Simulation summary

CuPt-type PtAg by r2SCAN meta-GGA → shear modulus 59 GPa, modulus of elasticity in tension 159 GPa
Ba2As (P-3m1, trigonal) by r2SCAN meta-GGA → cell volume per atom 54.1 Å3/atom [expt.: Ba2As (I4/mmm): volume = 38.07 Å³/atom (diffraction)]
Hf7IrPd16Sn8 (Fm-3m, cubic) by r2SCAN meta-GGA → mass per unit volume 12.19 g cm⁻³, energy relative to competing phases 129 meV per atom, E_coh 5.11 eV per atom, density of states at the Fermi energy 0.37 per eV per atom
Y2AsO (Pmmn, orthorhombic) by r2SCAN meta-GGA → heat of formation -2.48 eV per atom